Calculated properties

Q: What does Stillinger-Weber (force field) give for ordered Cd$_{0.25}$Zn$_{0.75}$S$_{0.5}$Se$_{0.5}$ (P3m1)?
A: The average volume per atom is 22.5 A^3/atom.

Task: estimate the r2SCAN+D3(BJ) result for AlPS$_{4}$ (I222) (remark: without LO-TO splitting).
Answer: highest phonon wavenumber at q = 0 (without LO–TO splitting) 592 cm^-1

Task: estimate the DFT (LDA) result for Zn$_{5}$HgS$_{6}$ (P3m1).
Answer: formation energy -0.79 eV atom⁻¹

Q: What does HSE06@PBE give for SnF4 (I4/mmm) (+1.6% biaxial strain in the (001) plane)?
A: The calculated smallest valence-to-conduction band gap at the same k-point is 5.656 eV.

Task: estimate the HSE06@PBE result for PbFCl-type BaHBr (same cell size and shape as BaFBr).
Answer: calculated smallest valence-to-conduction band gap at the same k-point 4.255 eV

Task: estimate the DFT (r2SCAN) result for WMoGeSi3 (Amm2).
Answer: electronic density of states near the Fermi level (within about 0.2 eV) 0.077 states/eV per atom

Q: What does PBE+D3(BJ) give for CdBr$_{2}$ (P6$_{3}$mc) (remark: without LO-TO splitting)?
A: The highest phonon wavenumber at q = 0 (without LO–TO splitting) is 177 cm^-1.

Q: What does DFT-PBE give for TiVO$_{4}$ (Cmmm) ((100) biaxial strain, ε = -0.75%)?
A: The unit-cell edge length a is 6.534 Å, the unit-cell parameter b is 6.528 Å, the c-axis length is 2.884 Å, the ρ is 4.395 g/cm^3, the average nearest-neighbor distance ⟨d$_{NN}$⟩ is 1.929 Å and the minimum distance from O to its nearest neighbors is 1.916 Å.

Q: What does PET-OMat-S (machine-learned potential) give for LaBiIn2O6 (P-3m1) (-1.6% biaxial strain in the (0001) plane)?
A: The average volume per atom is 15.7 A^3/atom.

Task: estimate the PET-MAD-S 1.6 (machine-learned potential) result for Nb$_{5}$VN$_{3}$ (Cm) ((001) biaxial strain, ε = -1.5%).
Answer: average volume per atom 12.8 A^3/atom

Q: What does PBE+D3(BJ) give for ScSb3Se3Te3 (Cm)?
A: The mean distance between the scandium site and the 6 closest atoms is 2.834 Å.

In the lab, SrHfO3 (Pnma) shows a band gap of 6.1 eV (film, spectroscopic ellipsometry).
Task: estimate the GW (G0W0 from PBE) result for cubic SrHfO$_{3}$ (Pm$\bar{3}$m) (at 3 gigapascals).
Answer: calculated smallest valence-to-conduction band gap at the same k-point 5.879 eV

Task: estimate the SevenNet-0 (machine-learned potential) result for Ni$_{5}$Au$_{3}$ (I4/mmm) (remark: without LO-TO splitting).
Answer: highest phonon wavenumber at q = 0 (without LO–TO splitting) 219 cm^-1

Task: estimate the DFT-PBE result for ordered Hf$_{0.5}$Ti$_{0.5}$O$_{2}$ (Pnc2) ((001) biaxial strain, ε = -1.2%).
Answer: hole conductivity effective mass (directional harmonic mean) 1.417 m₀, strain energy 3.662 meV per atom and average in-plane normal stress (+ tensile, − compressive) -3.999 GPa

Q: What does DFT-PBEsol give for Sn4Ge3Si3 (Imm2) (+1.5% uniaxial strain along [001], other dimensions held)?
A: The electronic density of states near the Fermi level (within about 0.2 eV) is 0.090 states/eV per atom.

Task: estimate the DFT-PBEsol result for Ta$_{2}$O$_{5}$ (I4/mmm) (at 2.5 gigapascals).
Answer: (V − V$_{0}$)/V$_{0}$ -1.624 %